Computed values

Q: What does r²SCAN give for Hg3ZnSe4 in Amm2 (at 2 GPa)?
A: The atomic volume is 26.8 Å^3/atom.

Task: estimate the r²SCAN result for tetragonal CdPdAu6 in I4/mmm.
Answer: atomic volume 17.4 Å^3/atom

Q: What does vdW-DF-cx give for tetragonal CsMg4PAs2 in P4/mmm (external pressure of 4.5 GPa)?
A: The atomic volume is 23.3 Å^3/atom.

Task: estimate the MS0 result for tetragonal CaZrCu2 in P4/mmm.
Answer: atomic volume 19.7 Å^3/atom

Task: estimate the r²SCAN result for monoclinic FePTe in P21/c.
Answer: atomic volume 16.6 Å^3/atom

Task: estimate the N12 result for La2Co2PbSi in P4mm.
Answer: atomic volume 21.3 Å^3/atom

Task: estimate the r²SCAN result for wurtzite CdS in P63mc.
Answer: atomic volume 25.4 Å^3/atom
As measured, it has a volume of 25.12 Å³/atom (diffraction).

Q: What does HSE06 give for cubic Laves phase TiCr2 ((001) biaxial strain, ε = +3%)?
A: The atomic volume is 13.3 Å^3/atom.
When unstrained TiCr2 (P63/mmc) is measured, the volume is 14.05 Å³/atom (diffraction).

Q: What does AM05 give for trigonal BaCu2GeS4 in P3121 (external pressure of 2 GPa)?
A: The atomic volume is 20.6 Å^3/atom.
Experimentally, BaCu2GeS4 (P31) at ambient pressure has a volume of 21.65 Å³/atom (diffraction).

Task: estimate the rVV10 result for orthorhombic S in Cmme (remark: doubtful: it relaxed to a cell whose proportions differ from the given one's by over 8%).
Answer: atomic volume 24.5 Å^3/atom
When S (Fddd) is measured, the volume is 25.52 Å³/atom (diffraction).

Task: estimate the LDA result for B2 FeSi ((110) biaxial strain, ε = -1%).
Answer: atomic volume 9.9 Å^3/atom

Task: estimate the LDA result for tetragonal Cd5SeTe4 in I-4.
Answer: atomic volume 31.9 Å^3/atom

Task: estimate the PBEsol result for Rb4BeP2 in R-3m.
Answer: atomic volume 34.9 Å^3/atom

Task: estimate the HISS result for tetragonal In2Ga2AlAs5 in I-4m2.
Answer: atomic volume 24.5 Å^3/atom

Q: What does r2SCAN+D3(BJ)-ATM give for NaLiNb2O6 in R3?
A: The atomic volume is 11.8 Å^3/atom.

Q: What does HSE12 give for Sr2PdCu in R3m?
A: The atomic volume is 33.0 Å^3/atom.

Task: estimate the PET-MAD-S 1.6 (machine-learned potential) result for orthorhombic Zr5Al in Cmmm.
Answer: atomic volume 22.0 Å^3/atom

Task: estimate the AM05 result for tetragonal SrCaCd in P4/nmm.
Answer: atomic volume 36.5 Å^3/atom

Q: What does optB86b-vdW give for tetragonal NbVCo2Sb2 in P-4m2?
A: The atomic volume is 17.1 Å^3/atom.

Q: What does PBEsol give for Mg3Zn3S4Se2 in P3m1?
A: The atomic volume is 22.0 Å^3/atom.

Q: What does vdW-DF-cx give for cubic CdAu2Sn in Fm-3m?
A: The atomic volume is 20.0 Å^3/atom.

Q: What does HSE12s give for tetragonal Ni2SnIn in P4/mmm?
A: The atomic volume is 15.1 Å^3/atom.

Task: estimate the rSCAN result for orthorhombic Pd2Au in Immm.
Answer: atomic volume 15.8 Å^3/atom

Task: estimate the PBEsol result for Y2ScInN4 in Cmmm (-1% uniaxial strain along [010]).
Answer: atomic volume 13.1 Å^3/atom

Q: What does r²SCAN give for orthorhombic WAlS4 in Cmmm?
A: The atomic volume is 19.0 Å^3/atom.

Q: What does PET-MAD-S 1.6 (machine-learned potential) give for monoclinic VTaGe4 in C2/m (external pressure of 20 GPa)?
A: The atomic volume is 13.6 Å^3/atom.

Task: estimate the GFN1-xTB (tight binding) result for CuPt-ordered InGaP2 in R3m.
Answer: atomic volume 24.1 Å^3/atom

Task: estimate the rSCAN result for quartz-type GeO2.
Answer: atomic volume 13.5 Å^3/atom
When GeO2 (P3221) is measured, the volume is 13.53 Å³/atom (diffraction).

Task: estimate the LAK result for MgYAgCu in F-43m.
Answer: atomic volume 20.8 Å^3/atom

Task: estimate the PBEsol result for cubic Ge3N4 in I-43d.
Answer: atomic volume 11.3 Å^3/atom

Task: estimate the r2SCAN+rVV10+SOC result for monoclinic InAl4Sb5 in Cm.
Answer: atomic volume 30.2 Å^3/atom

Task: estimate the SCAN+rVV10 result for rhombohedral ScAuO2 in R-3m ((0001) biaxial strain, ε = +3%).
Answer: atomic volume 14.2 Å^3/atom